* ZnLa2SiO6 (space group R-3, no. 148): MACE-MPA-0 (machine-learned potential) C44 64.39 GPa, VRH Poisson's ratio 0.314, longitudinal sound speed in the polycrystalline material 6.237 km s⁻¹, isotropic aggregate VS 3.247 km s⁻¹, Debye temperature from elastic constants 477.9 K
* Y2AgAl7 (space group P-4m2, no. 115): r2SCAN phonon resistivity ρph perpendicular to c at T = 300 K 40.38 uOhm cm, c-axis electron-phonon resistivity at 300 K 55.83 uOhm cm, electron-phonon coupling strength λ 0.358, electron mean free path at 300 K 6.900 nm
* ZnInAsSe (space group R3m, no. 160): r2SCAN calculated electronic band gap 0.61 eV
* VCu (space group P4/nmm, no. 129), pressure: 16 GPa: r2SCAN length of lattice vector a 2.956 Å, c lattice constant 5.314 Å, density 8.187 g/cc, average nearest-neighbor distance 2.441 Å, average distance from the Cu site to its 14 nearest neighbors 2.634 Å
* ordered In0.4Ga0.4Al0.2As0.6P0.4 (space group Cm, no. 8): PBEsol volume 23.7 Å^3/atom
* Ba2Ag5SbSe5S (space group Cm): r2SCAN (remark: doubtful) relative permittivity εr (electronic contribution, averaged over directions) 9.180, polarization-averaged long-wavelength refractive index 3.030
* germanium telluride (space group Pnma, no. 62): LDA volume 25.5 Å^3/atom [observed: GeTe (Fm-3m): volume = 26.81 Å³/atom (diffraction)]
* Pd4Pt2Ge3 (space group Amm2): r2SCAN density 12.51 g/cc, average nearest-neighbor distance 2.514 Å, length of lattice vector a 3.631 Å, unit-cell parameter b 11.45 Å, c lattice constant 6.598 Å, average distance from Pt to its 10 nearest neighbors 2.756 Å
* KInS (space group P21/m): HSE06 calculated electronic band gap 1.41 eV
* ordered In0.25Al0.75As0.25Sb0.75 (space group Amm2, no. 38): PBEsol+SOC formation energy -0.15 eV atom⁻¹
* SO2 (space group P1), at 2 GPa: HSE06+D3 (remark: without LO-TO splitting) highest-frequency Γ mode without LO–TO splitting 1336 cm⁻¹ [observed: SO2 (Aea2) at ambient pressure: highest zone-centre phonon = 1322 cm⁻¹ (infrared absorption)]
* CsBrF2 (space group R-3m): r2SCAN direction-averaged hole mass mh (harmonic mean) 2.533 m₀